Simulation summary

Task: estimate the DFT-PBEsol result for Fr6Se2IBr in #187.
Answer: volume per atom 56.1 Å³ per atom

Task: estimate the SOGGA result for Y3Zr in Pm-3m.
Answer: volume per atom 27.8 Å³ per atom

Q: What does DFT-HSE06 give for CaMg2As2O8 in #147?
A: The bulk modulus B is 80 GPa.

Q: What does optB88-vdW give for Mg4TaNbN6 in #5?
A: The volume per atom is 10.7 Å³ per atom.

Task: estimate the DFT (LDA) result for ZrSnSe3Te in #156.
Answer: ΔE_f -0.75 eV per atom

Q: What does revTPSS give for ScAlRu2 in Fm-3m?
A: The density of states N(E) averaged over approximately E_F ± 0.4 eV is 0.937 states/eV per atom and the E_mix (ref. ScRu and AlRu, both Pm-3m) is 37.66 meV per atom.

Q: What does WC give for RbK2LaBr6 in #146 (remark: doubtful: it includes the strain energy of another functional's geometry)?
A: The ΔE_f is -1.97 eV per atom.

Q: What does r2SCAN+D4 give for Sr4S3Se in #123 (at 0.5 GPa)?
A: The volume per atom is 27.9 Å³ per atom.

Task: estimate the HISS+SOC result for Pb2ZnSSe2 in #44.
Answer: computed minimum vertical band gap 2.008 eV and hole eff. mass (directional harmonic avg.) 0.662 m₀

Experimentally, WSCl4 (P-1) has a volume of 26.27 Å³/atom (diffraction).
Q: What does PET-OMAD-S+D3(BJ) (machine-learned potential) give for WSCl4 in #2?
A: The volume per atom is 23.1 Å³ per atom.

Q: What does DSH give for K2TlCl3 in Immm (+1.5% biaxial strain in the (100) plane)?
A: The computed E_gap is 6.59 eV.

Q: What does BEEF-vdW give for Mg2SSe in R-3m (-1% biaxial strain in the (0001) plane)?
A: The E_strained − E_unstrained is 1.858 meV per atom and the mean in-plane stress σ_∥ (positive = tensile) is -1.540 GPa.